DFT results

At the MS2 level, Rh1 Sn1 Ta1 (F-43m) shows a volume of 19.2 Å³ per atom.
At the r2SCAN level, D022 TaAl3 (I4/mmm) shows a resistivity times mean free path, ρλ (along c) of 46.17 10⁻¹⁶ Ω m² and a mean Fermi velocity of 3.336 10⁵ m/s.
According to r2SCAN, C2 Nb1 Si1 (R3m) has a density of states within about 0.2 eV of the Fermi level of 0.442 states/eV per atom and a mean Fermi velocity of 3.399 10⁵ m/s.
According to r2SCAN, Ba1 N2 O2 Sr4 (C2/m) has a density of 4.650 g/cm³, a mean distance to the nearest neighbour of 2.517 Å, a lattice constant a of 13.04 Å, a lattice constant b of 4.611 Å, a β of the conventional cell of 128.1 ° and a mean distance from the O site to its 7 nearest neighbours of 2.834 Å.
At the r2SCAN+D3(BJ) level, Hf1 S4 Se6 Sn4 (P3m1) shows a hole mass (harmonic mean over directions) of 0.647 m_e.
According to r2SCAN+D3(BJ), Pd1 Pt1 S4 (P2/m) has a volume of 18.2 Å³ per atom.
According to rigid-ion Morse (force field), MgSiO3 post-perovskite (-1% strain applied along the [010] axis) has a volume of 8.6 Å³ per atom. As measured, unstrained MgSiO3 (Pbca) has a volume of 10.42 Å³/atom (diffraction).
According to SevenNet-0 (machine-learned potential), Co1 Cu1 Pd8 (Cmmm) (P = 3 GPa) has a lowest optical phonon at the zone centre (negative if imaginary) of 82.08 cm⁻¹.
According to HSE06, C1 N4 Si2 (Aea2) (biaxial ε∥ = +1%, (001) plane) has a calculated smallest direct gap of 5.836 eV.
At the LDA level, Bi2 Se4 Sr3 Te2 (R-3m) (remark: doubtful: it includes the strain energy of another functional's geometry) shows an energy of formation of -1.25 eV per atom.
According to LDA, Sb2 Sc1 Ti2 Zr1 (I4mm) has a density of states within about 0.2 eV of the Fermi level of 0.822 states/eV per atom.
According to PBEsol+SOC, L10 NiPd (remark: doubtful: the run may have ended in a false, metastable or unconverged electronic or spin state) has a density of states within about 0.4 eV of the Fermi level of 1.898 states/eV per atom and a largest spin moment on one atom of 0.001 μB.